First-principles data

Compound; Symmetry; Case; Method; Result; measured
In4Te3; R-3m; -; PET-OMAD-S (machine-learned potential); heat of formation -0.3 eV atom⁻¹; In4Te3 (Pnnm): formation enthalpy = -235.5 kJ/mol (powder, 298.15 K, bomb calorimetry of the reaction with Te to InTe)
trigonal cadmium mercury zinc sulfide CdHgZnS₃(11-20) surface; P3m1; t_film = 8.2 Å; PBE; theoretical min. direct gap 1.422 eV; -
monoclinic Cd2 I1 P3; C2/c; -; PBEsol; low-frequency dielectric constant 19; -
orthorhombic Ge1 Ni2 Si1; Pmm2; -; MACE-MPA-0 (machine-learned potential); bulk modulus K 157 GPa; -